Simulation summary

According to rev-vdW-DF2, Heusler AlNi2Zr has a unit cell dimension a of 6.097 Å. Measurements on it find a = 6.12 Å.